Formula; Symmetry; System; Method; Remark; V/N [A^3/atom]; expt.
Be2 Cd2 S1 Se4 Zn1; Cc, #9; P1 ordering, 58% unlike pairs; DFT (PBEsol); -; 21; -
Hf2 Mo1 N6 Nb3; Amm2, #38; -; hybrid DFT (HSE06); -; 11; -
C6H17AsN2O5; P-1, #2; -; rVV10; doubtful: the cell isn't fully relaxed; 8; volume 8.40 Å³/atom (120 K, diffraction)
Co2 Rh3 Ru3; Pmm2, #25; external pressure of 5 GPa; BEEF-vdW; doubtful; 13; -
Al1 Ir1 Mg1 Rh1; F-43m, #216; +1% (001) biaxial strain; DFT (LDA); -; 14; -
Ga7 P6 Sb1; R3m, #160; -; DFT (PBEsol); -; 21; -
Hg1 Se2 Zn1; Cm, #8; Cm ordering, 54% unlike pairs; Stillinger-Weber (force field); -; 25; -
As3 Ga4 N1; Pmm2, #25; -; PET-OMAD-S (machine-learned potential); -; 19; -